RPBE predicts that HfTa3C4 in Pm-3m has a volume of 11.7 Å³/atom.
rev-vdW-DF2 gives SnMoSe2Te2 in P-6m2 a density of 6.910 g/cm³, a mean distance to the nearest neighbour of 2.759 Å, a lattice constant a of 3.684 Å, a lattice constant c of 12.83 Å and a mean distance from the Sn site to its 6 nearest neighbours of 2.759 Å.
r2SCAN gives Ga3P2As in P3m1 a lattice constant a of 3.905 Å, a lattice constant c of 9.568 Å, a density of 4.548 g/cm³ and a mean distance to the nearest neighbour of 2.373 Å.
GW (G0W0 from LDA) gives B3 LiCl a theoretical band gap of 8.82 eV. In experiments on LiCl (rock salt, Fm-3m), the band gap is 9.4 eV (mostly low-temperature values).
PBE gives Pd3Ni3GeSi2 in P-6 (under biaxial strain of +1.5% in the (0001) plane) a strain normal to the (0001) plane of -2.251 %.
HSE06@PBE predicts that CdMg3S4 in Amm2 has a theoretical smallest direct gap of 3.573 eV.
LDA gives Ba2ZnN2 in I4/mmm a theoretical band gap of 0.35 eV.
PBE gives SrCa4Ni17As8 in Amm2 a largest spin moment on one atom of 0.000 μB.
MACE-MPA-0 (machine-learned potential) predicts that CuAl2 in Cmcm has a volume of 14.6 Å³/atom. In the lab, CuAl2 (I4/mcm) shows a volume of 14.96 Å³/atom (diffraction).
LAK predicts that MnRuAs in P-62m (under biaxial strain of -3% in the (0001) plane) has a volume of 14.8 Å³/atom. Experiment gives unstrained MnRuAs (P-62m) a volume of 14.76 Å³/atom (diffraction).
SevenNet-l3i5 (machine-learned potential) predicts that Mg2ZrTiO6 in P4/mmm has a bulk modulus of 169 GPa.
PBE gives LaScO3 in P3m1 (remark: doubtful: it includes the strain energy of another functional's geometry) a formation energy of -3.25 eV/atom.
PBE gives Nb5Mn4P4 in I4/m a theoretical gap between filled and empty bands at the mesh's k-points, which can be wider than the band gap (0 if under 0.1 eV) of 0.00 eV.
vdW-DF2 predicts that RuCuAl in F-43m (remark: without LO-TO splitting) has a highest zone-center phonon frequency of 250 cm-1.
PBE+D3(BJ) gives CaMgCl4 in C2/m (C2/m-ordered, unlike-pair fraction 50%) a volume of 24.8 Å³/atom.
SevenNet-0 (machine-learned potential) predicts that Hg2SSe in P3m1 has a shear modulus (Hill average) of 10.88 GPa, a Young's modulus (Hill average) of 30.17 GPa, an elastic constant C11 of 60.29 GPa, an elastic constant C12 of 39.41 GPa, an elastic constant C13 of 33.07 GPa and an elastic constant C33 of 68.19 GPa.